At the DFT-PBEsol level, a (11-20)-oriented NiPtO2 surface (space group R-3m, no. 166) (5.7 Å thick layer) (remark: not the ground state) shows a magnetic moment per atom of 0.19 μB/atom. At the DFT-PBEsol level, a (1 1 0)-oriented Ni3Fe2Mn surface (space group Amm2, no. 38) (7.4 Å thick layer) shows a magnetic moment per atom of 1.69 μB/atom. At the SOGGA level, the (100) surface of CoPtPdNi (space group I-4m2) (3.8 Å film) shows a magnetic moment per atom of 0.89 μB/atom. At the DFT-PBEsol level, a (11-20)-oriented Cu2AgCo3 surface (space group P3m1, no. 156) (3.8 Å thick layer) shows a magnetic moment per atom of 0.90 μB/atom. According to BEEF-vdW, MnCo4 (space group P-1) has a magnetic moment per atom of 1.90 μB/atom. According to DFT (LDA), Au2MnMg (space group P4/mmm, no. 123) has a magnetic moment per atom of 0.99 μB/atom. According to WC, a (1 1 0)-oriented NiCo4Ru surface (space group Amm2, no. 38) (4.3 Å thick layer) has a magnetic moment per atom of 1.49 μB/atom. At the DFT-HSE06 level, KFeCl3 (space group C2/m) shows a magnetic moment per atom of 0.80 μB/atom. According to DFT-r2SCAN, Ni5Pt4Ir (space group P4/mmm, no. 123) has a magnetic moment per atom of 0.65 μB/atom. According to DFT-HSE06, the (110) surface of Co2Pd3Ni4 (space group C2/m) (10.2 Å film) has a magnetic moment per atom of 0.97 μB/atom. According to HSE12s, a 2D form of MnTiS4 (space group P2/m, no. 10) (layer number N = 1) has a magnetic moment per atom of 0.50 μB/atom. According to DFT-r2SCAN, the (100) surface of FeCo5Ni2 (space group I4/mmm) (8.7 Å film) has a magnetic moment per atom of 1.74 μB/atom. At the DFT-HSE06 level, the (110) surface of Ta2Nb2CrN5 (space group I4mm) (8.6 Å film) (remark: not the ground state) shows a magnetic moment per atom of 0.27 μB/atom. According to DFT (LDA), the (11-20) surface of CoNiCu2 (space group R3m) (6.2 Å film) has a magnetic moment per atom of 0.58 μB/atom. At the DFT-r2SCAN level, a (1 0 0)-oriented RhSr2BaO5 surface (space group Immm, no. 71) (3.8 Å thick layer) shows a magnetic moment per atom of 0.11 μB/atom. According to DFT-HSE06, Fe2CdCaGe4O12 (space group C2, no. 5) has a magnetic moment per atom of 0.40 μB/atom. At the DFT-HSE06 level, FeCo (space group Pm-3m, no. 221) shows a magnetic moment per atom of 2.48 μB/atom. When FeCo (Pm-3m) is measured, the saturation moment per atom is 2.42 μB (magnetization). At the DFT-PBEsol level, the (0001) surface of MnAu3 (space group P63/mmc) (11.7 Å film) (remark: not the ground state) shows a magnetic moment per atom of 1.13 μB/atom. According to DFT-r2SCAN, a (110) film of Ir2Co2NiAl5 (about 8 Å thick ({101} on the underlying tetragonal axes), with Pt for the outermost Al) has a magnetic moment per atom of 0.25 μB/atom. At the DFT-r2SCAN level, a (1 1 0)-oriented Fe4TaHf3 surface (space group P4/mmm, no. 123) (8.7 Å thick layer) shows a magnetic moment per atom of 0.43 μB/atom. At the DFT-r2SCAN level, a (1 0 1)-oriented vanadium(IV) oxide surface (space group I4/m, no. 87) (8.1 Å thick layer) shows a magnetic moment per atom of 0.33 μB/atom. According to mTASK, a thin film exposing the (001) face of indium orthovanadate (thickness ≈ 7 Å, S substituted for the outermost O) has a magnetic moment per atom of 0.11 μB/atom. At the DFT-PBEsol level, a (1 1 0)-oriented CuAu2Ti surface (space group P4/mmm, no. 123) (8.4 Å thick layer) shows a magnetic moment per atom of 0.20 μB/atom. At the DFT-PBEsol level, a (1 0 0)-oriented Pt4Rh3Cr2 surface (space group C2/m, no. 12) (8.1 Å thick layer) (remark: not the ground state) shows a magnetic moment per atom of 0.36 μB/atom.